1. germanium phosphide, 2D form: DFT (LDA) wavenumber of the lowest-lying optical phonon at the Brillouin zone centre (negative if imaginary) 63.88 cm⁻¹
2. wurtzite InSb (P63mc): DFT-PBE average volume per atom 36.2 Å3/atom [experiment: InSb (F-43m): volume 33.98 Å³/atom (diffraction)]